DFT results

formula, symmetry, lab value, method, E_f [eV/atom]
tetragonal Sr2PdH4, I4/mmm, -, DFT-r2SCAN, -0.63
tetragonal MgPd2Ga, P4/mmm, -, vdW-DF-cx, -0.66
tetragonal ScGe2NbO8, I-4m2, -, DFT-r2SCAN, -2.51
tetragonal LaRh2In2B, P4/mmm, -, DFT-HSE06, -0.65
MgCdZn3Se5, R3m, -, DFT-r2SCAN, -0.93
monoclinic Rh4As4Se3S, Cm, -, DFT-HSE06, -0.79
trigonal GeSn2, P3m1, -, DFT-r2SCAN, 0.08
MgMoAu2, P4/mmm, -, PET-OMat-S (machine-learned potential), -0.09
monoclinic K3Br2ClF6, C2/m, -, DFT (LDA), -1.97
trigonal PNO, P3_2, "PNO (alloy, I-42d): formation enthalpy -371.7 kJ/mol (298 K, high-temperature solution calorimetry in sodium molybdate melt)", RPA@r2SCAN, -1.13
rhombohedral CaGa2P2O7, R32, -, r2SCAN+rVV10, -2.21
zinc-blende GaP, F-43m, formation enthalpy -102 kJ/mol (cubic), RPA@r2SCAN, -0.53
rhombohedral InGa5BSb7, R3m, -, DFT-PBEsol, 0.05
monoclinic Rh3PtGa2, P2/m, -, r2SCAN+SOC, -0.50
tetragonal TaNi2Si2, I4/mmm, -, DFT (LDA), -0.59
orthorhombic BaAl2Se4, Ama2, -, DFT-r2SCAN, -1.44